Computed values

[PET-OMat-S+D3(BJ) (machine-learned potential)] ZnTeO4 (P2/c, monoclinic), at 4 GPa: volume per atom = 11.1 Å^3/atom
[PET-MAD-S 1.6 (machine-learned potential)] Ru3AuAl4 (Pmmm, orthorhombic): volume per atom = 13.8 Å^3/atom
[DFT (r2SCAN)] KAg2PTe4 (I-42m, tetragonal): volume per atom = 32.4 Å^3/atom
[optB88-vdW] BaCuAs2 (R-3m): volume per atom = 24.2 Å^3/atom
[Tersoff (force field)] GeSi2 (P-3m1), at 0.5 GPa: volume per atom = 20.7 Å^3/atom
[DFT (r2SCAN)] La2Ir2Ni (Immm, orthorhombic): volume per atom = 21.0 Å^3/atom
[DFT (r2SCAN)] WAu5 (P2/m, monoclinic) (remark: doubtful: the cells may be in different spin or electronic states, so their differences needn't come from the stated change): volume per atom = 17.2 Å^3/atom
[PET-OMAD-S (machine-learned potential)] Sc8Zr2ZnHg (I4/mmm, tetragonal), -1% [110] uniaxial strain: volume per atom = 22.0 Å^3/atom
[SevenNet-l3i5 (machine-learned potential)] CsIrSe2 (R3m, rhombohedral): volume per atom = 26.7 Å^3/atom
[DFT-PBEsol] NaClF2 (R-3m, rhombohedral): volume per atom = 17.1 Å^3/atom
[MS-PBEl] Ba5Sb4 (Cmce, orthorhombic): volume per atom = 42.2 Å^3/atom
[DFT (r2SCAN)] wurtzite SiGe (P63mc): volume per atom = 21.3 Å^3/atom
[hybrid DFT (HSE06)] Hf2TiRh9 (P-3m1, trigonal): volume per atom = 14.5 Å^3/atom
[PET-OMAD-S+D3(BJ) (machine-learned potential)] AsPS3 (Pc, monoclinic) (remark: doubtful: it relaxed to a cell whose proportions differ from the given one's by over 8%): volume per atom = 19.4 Å^3/atom
[DFT (r2SCAN)] CaLa2CSn (P4/mmm, tetragonal): volume per atom = 27.4 Å^3/atom
[DFT (r2SCAN)] Mg5PdIn (P4/mmm): volume per atom = 21.0 Å^3/atom
[hybrid DFT (HSE06)] TaMnIrRh (Pmmm, orthorhombic) (remark: doubtful: it relaxed to a cell whose proportions differ from the given one's by over 8%): volume per atom = 15.0 Å^3/atom
[r²SCAN+rVV10] TiAgAl (P63/mmc, hexagonal): volume per atom = 16.3 Å^3/atom
[rev-vdW-DF2] orthorhombic silicon disulfide, -1.5% [100] uniaxial strain: volume per atom = 24.0 Å^3/atom [lab value: unstrained SiS2 (Ibam): volume 24.96 Å³/atom (diffraction)]
[HSEsol+SOC] PtAg2In (I-4m2, tetragonal): volume per atom = 16.9 Å^3/atom
[DFT (r2SCAN)] MnAgZnIn (P4mm), -0.75% uniaxial strain along [110]: volume per atom = 16.9 Å^3/atom
[BEEF-vdW] W5Ag (Cmmm, orthorhombic): volume per atom = 16.5 Å^3/atom
[DFT-PBEsol] Na3HF2 (Immm), +1.6% uniaxial strain along [001]: volume per atom = 12.9 Å^3/atom
[MACE-MPA-0 (machine-learned potential)] D019 Fe3Sn (P63/mmc): volume per atom = 14.2 Å^3/atom [lab value: volume 13.98 Å³/atom (diffraction)]
[DFT (r2SCAN)] PbMg4S3Se2 (C2/m, monoclinic): volume per atom = 20.7 Å^3/atom
[PET-OMAD-S (machine-learned potential)] TaMo4 (I4/mmm): volume per atom = 15.7 Å^3/atom
[AM05] MgCa2Pt2 (Immm): volume per atom = 21.6 Å^3/atom
[DFT (r2SCAN)] Ti2Cd (I4/mmm, tetragonal): volume per atom = 18.2 Å^3/atom [lab value: volume 18.36 Å³/atom (diffraction)]
[PET-OMAD-S (machine-learned potential)] half-Heusler VCoSn (F-43m, cubic): volume per atom = 15.7 Å^3/atom
[N12] chalcopyrite AgGaS2 (I-42d), +0.75% uniaxial strain along [001]: volume per atom = 21.1 Å^3/atom [lab value: unstrained AgGaS2 (I-42d): volume 21.15 Å³/atom (diffraction)]
[PET-OMAD-S (machine-learned potential)] Mg4Pt3AuGa2 (C2, monoclinic), +2% (001) biaxial strain: volume per atom = 17.9 Å^3/atom
[SG4] Mg5ZnTe6 (P-31m, trigonal): volume per atom = 25.1 Å^3/atom